Simulation summary

CaGe2SiS5 (No. 8); DFT (PBEsol); calculated band gap: 0.48 eV
wurtzite InN (P63mc); PBE0; calculated band gap: 1.09 eV [experiment: band gap = 0.7 eV (300 K, direct)]
ZrSSe, sheet, on the lattice of PtSSe; HSE06@PBE; calculated band gap: 1.20 eV
LaYBr3Cl3 (P-6), +2.25% biaxial strain in the (0001) plane; HSE06@PBE; calculated band gap: 5.53 eV
intermetallic CoIrAl2 (No. 123), on the lattice of CoAgAl2; DFT (PBEsol); calculated band gap: 0.00 eV
ZrS2 (P21/c); PW91; calculated band gap: 0.56 eV [experiment: ZrS2 (1T octahedral layered, P-3m1): band gap = 1.68 eV]
B-Ta2O5, +6.75% shear strain between [001] and [010]; HSE06@PBE; calculated band gap: 4.98 eV [experiment: unstrained Ta2O5 (phase not stated): band gap = 3.9 eV]
SrPbHfTiO6 (No. 25), -3.6% uniaxial strain along [100]; DFT (PBE); calculated band gap: 2.22 eV
SnSSe, nanosheet, +3% biaxial strain in its plane; HSE06 hybrid DFT; calculated band gap: 1.87 eV
tungsten phosphide (WP) (No. 187), +1.5% biaxial strain in the (0001) plane; WC; calculated band gap: 0.00 eV [experiment: unstrained WP (Pnma): band gap = 0 eV (a metal, no gap)]
copper nickel telluride (CuNiTe2) (No. 166); DFT (PBEsol); calculated band gap: 0.00 eV
Pb3C2Ge (No. 156), +1.5% biaxial strain in the (0001) plane; LAK; calculated band gap: 0.00 eV
PbSi2Ge3 (Cm), +2.25% biaxial strain in the (100) plane; r2SCAN meta-GGA; calculated band gap: 0.00 eV
GdCo3B2 (P6/mmm), +3% uniaxial strain along [0001]; DFT (PBE); calculated band gap: 0.00 eV
NbSSe (No. 187), -1.5% biaxial strain in the (0001) plane; PBE+D3(BJ); calculated band gap: 0.00 eV
zinc-blende InSb (No. 216), +2.4% uniaxial strain along [111], other dimensions held; HSE06 hybrid DFT; calculated band gap: 0.00 eV [experiment: unstrained InSb (F-43m): band gap = 0.16 eV]
Hf3MoN2 (Amm2), +3.6% uniaxial strain along [001], other dimensions held; r2SCAN meta-GGA; calculated band gap: 0.00 eV
barium lanthanum niobium oxide (Ba2LaNbO6) (No. 12), -1.6% biaxial strain in the (010) plane; AM05; calculated band gap: 3.06 eV
Ag3Mo (Fm-3m); DFT (PBE) (remark: not the ground state); calculated band gap: 0.00 eV
Pt2Mo-type VNi2; rev-vdW-DF2; calculated band gap: 0.00 eV
potassium zirconium tungsten oxide (K2ZrWO6) (No. 123); revTPSS; calculated band gap: 0.00 eV
indium gallium aluminum nitride (In2Ga5AlN8) (No. 8), +1.5% biaxial strain in the (100) plane; DFT (PBE); calculated band gap: 0.99 eV
gallium aluminum oxide (GaAl3O6) (No. 6), +2.4% biaxial strain in the (001) plane, other dimensions held; HSE06@PBE; calculated band gap: 4.62 eV [experiment: GaAl3O6 (alloy, R-3c): band gap = 7.88 eV (film, XPS energy-loss onset)]
lead zinc telluride (PbZn3Te4) (No. 156); HSE06@PBE; calculated band gap: 1.41 eV
O3-NaTiS2 (No. 166); optB88-vdW; calculated band gap: 0.00 eV
TaMo2N3 (P-3m1), at 6 GPa; SCAN; calculated band gap: 0.00 eV
C1b NiMnSb, +2.4% uniaxial strain along [001]; DFT (PBEsol); calculated band gap: 0.00 eV [experiment: unstrained NiMnSb (C1_b half-Heusler, F-43m): band gap = 0 eV (metallic, no gap)]
indium gallium phosphide (In2GaP3) (No. 156); DFT (PBEsol); calculated band gap: 0.53 eV
Li2NbOsO6 (R3), +2.4% biaxial strain in the (0001) plane; DFT (PBEsol); calculated band gap: 0.00 eV
GeSi5N8 (No. 6), -1.5% biaxial strain in the (001) plane; GFN1-xTB (tight binding); calculated band gap: 4.00 eV
In4S3Te3 (C2/m); rVV10; calculated band gap: 0.00 eV
hafnium zirconium oxide (HfZrO4) (No. 50), +1% biaxial strain in the (100) plane; DFT (PBE); calculated band gap: 4.32 eV